Compound, Symmetry, System, Theory, Result, lab value
Hf2Au2InGa, R3m, 2 + 2 superlattice, PET-MAD-S 1.6 (machine-learned potential), volume 21.1 Å³/atom, -
monoclinic Y4PdAuPb2, No. 6, superlattice period 1 + 1, PET-OMAD-S (machine-learned potential), formation energy -0.74 eV/atom, -
vanadium aluminum carbide MAX phase, -, -, PBEsol, formation energy -0.58 eV/atom, "formation enthalpy = -188 kJ/mol, or -0.488 eV per atom (give or take 0.037, at 298 K, from a reaction's equilibrium temperature)"
orthorhombic TaNbV2Cr2, No. 44, superlattice period 1 + 1, SevenNet-l3i5 (machine-learned potential), formation energy -0.16 eV/atom, -
orthorhombic BaAuSn, No. 62, -, mBEEF, density of states within about 0.4 eV of the Fermi level 0.567 states/eV per atom, -
tetragonal LaRhBC, No. 129, -, PET-OMAD-S (machine-learned potential), volume 14.3 Å³/atom, -
BSe (boron monoselenide), -, "two-dimensional structure, bilayer, parallel stacking, Se over B", mBEEF, ionization potential 5.88 eV, -
cubic V6GaNi, No. 200, superlattice period 1 + 1, MS-B86bl, magnetic moment 0.32 μB/atom, -
orthorhombic BaAg2Pd, No. 63, -, PET-OMAD-S (machine-learned potential), volume 24.1 Å³/atom, -
cubic Ca2SiGeO6, No. 225, superlattice period 1 + 1, LDA, hole mass (harmonic mean over directions) 0.876 m_e, -
cubic WV4Al, No. 216, -, HISS+SOC, volume 13.8 Å³/atom, -
cubic ordered BaMg0.75Cd0.25, No. 229, -, PBEsol, density of states within about 0.4 eV of the Fermi level 0.933 states/eV per atom, -